Simulation summary

ordered Mg0.375Cd0.375Zn0.25O (No. 38), neutral Zn monovacancy (VZn), periodic cell with 32 atoms / HSE (remark: doubtful: the run may have ended in a false, metastable or unconverged electronic or spin state) / calculated widest DOS gap near the Fermi level EF: 1.258 eV / calculated E_LUMO − E_HOMO: 0.000 eV / largest local spin magnetic moment μ_spin: 0.227 μB
ordered InP0.75As0.25 (No. 24), neutral In monovacancy (VIn) (next to 1 As and 3 P), periodic cell with 32 atoms / HSE / calculated widest DOS gap near the Fermi level EF: 0.877 eV / calculated E_LUMO − E_HOMO: 0.000 eV
Ga2B5N6As (Cm), neutral N vacancy (site 5 of 6), 42-atom cell / r²SCAN (remark: doubtful) / calculated widest DOS gap near the Fermi level EF: 0.268 eV
Cu2CdSiS4 (No. 121), substitutional Hg impurity at the Cd site (HgCd), 1 out of 5 / DD-r²SCANH / calculated widest DOS gap near the Fermi level EF: 2.275 eV / calculated E_LUMO − E_HOMO: 2.275 eV [observed: undoped Cu2CdSiS4 (Pmn21): optical gap = 2.52 eV (at an unstated temperature, by diffuse reflectance spectroscopy)]
chalcopyrite cadmium tin diphosphide (No. 122) / HSE / calculated widest DOS gap near the Fermi level EF: 1.208 eV / calculated E_LUMO − E_HOMO: 1.208 eV [observed: band gap = 1.17 eV]
BaSrGeSe4 (No. 11), substitutional Pb impurity at the Ge site (PbGe), 1 out of 4 / GGA-PBEsol / calculated widest DOS gap near the Fermi level EF: 0.845 eV / calculated E_LUMO − E_HOMO: 0.845 eV
ScBi2SbTe6 (No. 6), substitutional As impurity at the Te site (AsTe) (site 1 of 6), 1 out of 24 / HSE06+D3(BJ) / calculated widest DOS gap near the Fermi level EF: 0.782 eV / calculated E_LUMO − E_HOMO: 0.000 eV
alpha-germanium(II) telluride / PBEsol+SOC / calculated widest DOS gap near the Fermi level EF: 0.314 eV / calculated E_LUMO − E_HOMO: 0.314 eV [observed: optical gap = 0.8 eV (crystalline, approximate absorption edge, probably Burstein-shifted above the true gap)]
SnClI (Pnma), Se substituting for Cl, 1 in 8 / rev-vdW-DF2 (remark: doubtful: the moment doesn't fit the electron count, so bands are partly filled on this k-mesh) / calculated widest DOS gap near the Fermi level EF: 1.921 eV / calculated E_LUMO − E_HOMO: 0.000 eV
LiLaC2N4 (No. 11) / GGA-PBEsol / calculated widest DOS gap near the Fermi level EF: 3.112 eV / calculated E_LUMO − E_HOMO: 3.112 eV
antimony sulphoiodide (SbSI) (No. 12) / r²SCAN+rVV10 / calculated widest DOS gap near the Fermi level EF: 1.593 eV / calculated E_LUMO − E_HOMO: 1.593 eV [observed: SbSI (phase not stated): optical gap = 1.92 eV (optical absorption)]
Li9NS3 (No. 221), neutral He interstitial defect (He_i), periodic cell with 52 atoms / HSE / calculated widest DOS gap near the Fermi level EF: 3.483 eV / calculated E_LUMO − E_HOMO: 3.483 eV
B4PAsSb2 (No. 25), substitutional Si impurity at the As site (SiAs), 1 out of 8 / HSE / calculated widest DOS gap near the Fermi level EF: 0.812 eV / calculated E_LUMO − E_HOMO: 0.000 eV
NiCl2 (P63mc) / HISS / calculated widest DOS gap near the Fermi level EF: 5.068 eV / calculated E_LUMO − E_HOMO: 5.068 eV / largest local spin magnetic moment μ_spin: 1.712 μB [observed: NiCl2 (CdCl2 type, R-3m): ordered moment = 2.11 μB (for Ni); NiCl2 (phase not stated): band gap = 4.7 eV (charge-transfer gap)]
trigonal RbK₂I₃ (#164), neutral rubidium-on-potassium antisite defect, 24-atom cell / HSE / calculated widest DOS gap near the Fermi level EF: 4.900 eV / calculated E_LUMO − E_HOMO: 4.900 eV
ordered BeSiP0.5As1.5 (No. 5), substitutional Ge impurity at the As site (GeAs) (site 1 of 2), 16.7% Ge-doped / WC / calculated widest DOS gap near the Fermi level EF: 0.243 eV / calculated E_LUMO − E_HOMO: 0.000 eV
Al5Sb3Se3 (No. 25), substitutional Si impurity at the Al site (SiAl) (next to 3 Sb and 1 Se), 1 out of 20 / GGA-PBEsol / calculated widest DOS gap near the Fermi level EF: 0.691 eV / calculated E_LUMO − E_HOMO: 0.000 eV
ordered CsCl0.25I0.75 (No. 65) / DD-RSH-CAM / calculated widest DOS gap near the Fermi level EF: 6.651 eV / calculated E_LUMO − E_HOMO: 6.651 eV
chalcopyrite silver selenogallate (No. 122), substitutional Rh impurity at the Ga site (RhGa), 1 out of 10 / r²SCAN-L / calculated widest DOS gap near the Fermi level EF: 0.418 eV / calculated E_LUMO − E_HOMO: 0.000 eV [observed: undoped AgGaSe2 (I-42d): band gap = 1.7 eV (optical absorption edge)]
Cd3SnTe4 (I-42m), neutral Cd-on-Sn antisite, 32-atom cell / r²SCAN+rVV10 / calculated widest DOS gap near the Fermi level EF: 0.655 eV / calculated E_LUMO − E_HOMO: 0.655 eV
K2NiF4-type calcium orthosilicate (No. 139), substitutional Sn impurity at the Ca site (SnCa), 1 out of 10 / DD-PBE0 / calculated widest DOS gap near the Fermi level EF: 5.690 eV / calculated E_LUMO − E_HOMO: 5.690 eV
ScSeCl, sheet / GGA-PBEsol / calculated widest DOS gap near the Fermi level EF: 1.298 eV / calculated E_LUMO − E_HOMO: 1.298 eV
CsSrN9 (No. 15), neutral N monovacancy (VN) (site 3 of 5), periodic cell with 44 atoms / HSE / calculated widest DOS gap near the Fermi level EF: 3.168 eV / calculated E_LUMO − E_HOMO: 1.992 eV / total spin magnetic moment of the cell: 1 μB / largest local spin magnetic moment μ_spin: 0.172 μB
InGaAl4Sb6 (No. 6) / DFT-LDA / calculated widest DOS gap near the Fermi level EF: 0.496 eV / calculated E_LUMO − E_HOMO: 0.496 eV